Cs2ThI2Br4 [C2/m, monoclinic] by r2SCAN → average distance between each I atom and its closest neighbour 3.099 Å, average distance between each Br atom and its closest neighbour 2.831 Å
GdTeSe2O [P4/nmm, tetragonal], under +3.6% shear between [100] and [001] by PBEsol → magnetic moment 1.4 Bohr magnetons per atom
NbSe2 [C2/m, monoclinic] by PBEsol+DMFT → max. long-lived d moment (PM state) 0.168 μ_B, max. instantaneous d moment 1.708 μ_B, m*/m_band 1.125
ordered Ca0.25Ba0.75 [Fm-3m, cubic] by PBEsol → density of states within about 0.2 eV of the Fermi energy 1.627 states/eV per atom, mean carrier speed at the Fermi energy 2.134 10⁵ m/s, Voigt–Reuss–Hill shear modulus 5.78 GPa, isotropic Young's modulus in the Voigt–Reuss–Hill (VRH) scheme 14.64 GPa, elastic constant C11 12.96 GPa, elastic constant C12 9.18 GPa
CaPb3 [Pm-3m, cubic] by rSCAN → density of states within about 0.4 eV of the Fermi energy 0.421 states/eV per atom
HPbSeCl [C2/m], +3% biaxial strain in the (001) plane, other dimensions held by DD-r2SCANH+SOC → calculated band gap 2.8 eV
CdLa3O [Pm-3m, cubic] by SG4 → aggregate compressional wave velocity VP 4.059 km/s, polycrystalline transverse sound velocity 2.299 km/s, Debye temperature (elastic) 259.9 K
BaHfSb2 [R-3m, rhombohedral] by SevenNet-0 (machine-learned potential) → elastic constant C44 25.54 GPa, Poisson's ratio from the Hill-averaged bulk and shear moduli 0.359, aggregate compressional wave velocity VP 3.171 km/s, polycrystalline transverse sound velocity 1.486 km/s, Debye temperature (elastic) 155.4 K
AlGaTe3 [Cc, monoclinic], (100) biaxial strain, ε = -1% by HSE12s → lowest zone-centre optic mode frequency (negative when imaginary) 38.49 cm⁻¹
MgYAuGa [F-43m], +2% uniaxial strain along [110] by HSE06 (remark: doubtful) → density of states within about 0.2 eV of the Fermi energy 0.304 states/eV per atom, mean carrier speed at the Fermi energy 8.814 10⁵ m/s
ZnV2O6 [Amm2], at 2 GPa by HSEsol → calculated band gap 3.2 eV; vs lab value: ZnV2O6 (C2/m) at ambient pressure: band gap 2.09 eV (powder, diffuse reflectance)
Ru3Pt2Ni [P4/mmm, tetragonal], (100) biaxial strain, ε = +0.75% by HSE06 (remark: without LO-TO splitting) → highest optical phonon frequency at Γ 257 cm⁻¹
V2NiPd5 [I4/mmm, tetragonal] by WC → magnetic moment 0.3 Bohr magnetons per atom
MgCdZn2S4 [Amm2, orthorhombic] by SCAN+rVV10 → calculated band gap 2.4 eV
FeGe [Pm-3m, cubic] by PBEsol → average volume per atom 12 Å³/atom; vs lab value: FeGe (P213): volume 12.89 Å³/atom (diffraction)
HfPtCuZn [F-43m] by GAM → average volume per atom 16 Å³/atom